compound & symmetry & system & measured & method & remark & result \\
\hline
Rh14Pt11Sn3 & C2/m & - & - & DFT-r2SCAN & - & formation energy -0.12 eV atom⁻¹ \\
RhZnAl₂ & No. 139 & - & - & DFT-r2SCAN & - & cell volume per atom 13.8 Å^3/atom \\
GdWN₃ & No. 33 & - & - & DFT-r2SCAN & - & shear modulus G 79 GPa; Young's modulus of elasticity 209 GPa \\
MgNi₂Ga₂ & No. 164 & - & - & DFT-HSE06 & - & ρ_calc 6.46 g cm⁻³; energy relative to the most stable decomposition products 66 meV/atom \\
LiScRuTe & F-43m & (111) surface & - & DFT-r2SCAN & may be polar & surface energy γ 1.00 J/m^2 \\
LiSiSe₂ & No. 2 & - & - & DFT-r2SCAN & - & cell volume per atom 22.9 Å^3/atom \\
1T-VS2 & P-3m1 & - & - & r2SCAN+D4 & the magnetic order is undecided & largest atom-resolved magnetic moment 1.05 μB; μ0M 0.22 T; absolute value of the spin polarization at EF 69 %; energy advantage of parallel spin alignment over the best alternative arrangement 3 meV per magnetic atom \\
Hf₂Os₄AlSb & No. 123 & (103) slab & - & DFT-r2SCAN & may be polar & surface energy γ 2.68 J/m^2 \\
ZnBeAlPN₄ & No. 33 & - & - & DFT-r2SCAN & - & cell volume per atom 9.4 Å^3/atom \\
ordered MnCoGe₀.₅Si₀.₅ & No. 1 & - & - & DFT-r2SCAN & - & shear modulus G 84 GPa; Young's modulus of elasticity 214 GPa \\
CrRuP & No. 189 & - & - & DFT-PBEsol & - & incompressibility 222 GPa \\
Ta₂NiS₆ & No. 12 & - & - & r2SCAN+rVV10 & - & cell volume per atom 19.0 Å^3/atom \\
CoNi₃Si₄ & No. 11 & - & - & DFT-r2SCAN & - & net magnetic moment μ 0.00 μ_B/atom \\
Hf₃N₄H₂ & No. 166 & - & - & DFT-r2SCAN & - & cell volume per atom 10.6 Å^3/atom \\
Y3BO6 & Cmc21 & - & - & DFT-r2SCAN & - & ρ_calc 5.10 g cm⁻³; energy relative to the most stable decomposition products 76 meV/atom; cohesive energy (E_coh) 7.11 eV atom⁻¹ \\
MgAl₂SnN₄ & No. 114 & (110) slab & - & DFT-r2SCAN & may be polar & surface energy γ 2.16 J/m^2 \\
ordered W₀.₇₅Mo₀.₂₅C & No. 42 & - & - & DFT-r2SCAN & - & formation energy -0.17 eV atom⁻¹ \\
DyAu₂Al₂ & No. 129 & - & - & DFT-r2SCAN & - & formation energy -0.78 eV atom⁻¹ \\
FeAl₆Ge₄S₁₂ & No. 217 & - & - & r2SCAN+rVV10 & - & net magnetic moment μ 0.00 μ_B/atom \\
ordered Hg₀.₅Zn₀.₅O & No. 166 & - & - & DFT-r2SCAN & - & calculated band gap 1.06 eV \\
CuZnScO3 & R3m & - & - & DFT-r2SCAN & - & ε∞ (r2SCAN) 4.89 \\
red copper oxide (Cu₂O) & No. 12 & (100) slab & - & r2SCAN+U+rVV10 & may be polar & surface energy γ 1.12 J/m^2 \\
TiGeF6 & P1 & - & - & DFT-r2SCAN & - & shear modulus G 10 GPa; Young's modulus of elasticity 24 GPa \\
Li3Ca2PN4 & P21 & gap: HSE06, wavelength: 589, thickness: 500 & - & an independent-particle absorption spectrum (r2SCAN, shifted to HSE06's gap) & - & calculated absorption onset offset E_onset − Eg 0.07 eV; index of refraction at 589 nm 2.15; double refraction for 589 nm light 0.084 \\
PbYIO6 & P-31c & (10-12) surface & - & band alignment in G0W0 (on r2SCAN's bands) & about 0.5 eV less on a face of like energy; a learned potential puts a cut that couldn't be used 0.33 J/m² lower; the crystal distorts in a learned potential & IP (G0W0, most stable surface) 7.71 eV; G0W0 electron affinity 3.86 eV \\
AcVO₄ & No. 64 & - & - & DFT-r2SCAN & - & net magnetic moment μ 0.00 μ_B/atom \\
Co₄Al₂CAs & No. 99 & (001) slab, slab: large & - & BEEF-vdW, on RPBE's structures & - & BEEF-vdW adsorption energy of COOH -0.67 eV; BEEF-vdW adsorption energy of HCOO -0.33 eV; COOH adsorption energy minus HCOO adsorption energy using the BEEF-vdW functional -0.34 eV \\
Al₅As₃Se₃ & No. 8 & - & - & r2SCAN+rVV10 & - & incompressibility 54 GPa \\
Hf₃Ni₃Sb₄ & No. 220 & - & - & DFT-r2SCAN & - & formation energy -0.60 eV atom⁻¹ \\
ThHf7C8 & Fm-3m & - & - & DFT (LDA) & - & ρ_calc 12.81 g cm⁻³; energy relative to the most stable decomposition products 132 meV/atom; DOS(EF) 0.16 per eV per atom \\
ScGa2Al & P4/mmm & - & - & DFT-r2SCAN & - & ρ_calc 5.23 g cm⁻³; energy relative to the most stable decomposition products 2 meV/atom; cohesive energy (E_coh) 3.83 eV atom⁻¹; DOS(EF) 0.37 per eV per atom \\
3R-NbS2 & R3m & - & bulk modulus = 57 GPa (3-layer polytype, powder X-ray diffraction in a diamond anvil cell to 14 GPa) & r2SCAN+D4 & - & incompressibility 48 GPa \\